{"formula": "Ni3P", "sg": "No. 86", "xc": "DFT (r2SCAN)", "average volume per atom [A^3/atom]": 11, "lab value": "Ni3P (I-4): volume = 10.98 Å³/atom (diffraction)"}
{"formula": "Tl2PbMnBr6", "sg": "No. 148", "xc": "r2SCAN+U+rVV10", "average volume per atom [A^3/atom]": 33}
{"formula": "UIr2Si2", "sg": "No. 129", "xc": "DFT (r2SCAN)", "average volume per atom [A^3/atom]": 17, "lab value": "volume = 16.25 Å³/atom (diffraction)"}
{"formula": "CsTlRuCl6", "sg": "No. 149", "xc": "r2SCAN+rVV10", "average volume per atom [A^3/atom]": 32}
{"formula": "CrTaO4", "sg": "No. 12", "xc": "r2SCAN+U", "average volume per atom [A^3/atom]": 12}
{"formula": "MgFeP", "sg": "No. 129", "xc": "DFT (r2SCAN)", "average volume per atom [A^3/atom]": 15}
{"formula": "RbLiHfSe3", "sg": "No. 11", "xc": "r2SCAN+rVV10", "average volume per atom [A^3/atom]": 26}
{"formula": "MoPt7", "sg": "No. 139", "xc": "DFT (r2SCAN)", "average volume per atom [A^3/atom]": 15}